r²SCAN gives the (114) surface of Ta5GaB2 (I4/mcm) a surface formation energy of 2.99 J/m^2.

r²SCAN predicts that GdB (R-3m) has a net magnetization of 3.94 μB per atom.

r2SCAN+U+rVV10 predicts that monoclinic NiWO4 has a K_0 of 181 GPa. As measured, it has a bulk modulus of 137 GPa (monoclinic wolframite, powder, high-pressure synchrotron XRD).

r2SCAN+rVV10 predicts that Cd3TeSe2 (Cc) has a modulus of rigidity of 14 GPa and a tensile modulus of 39 GPa.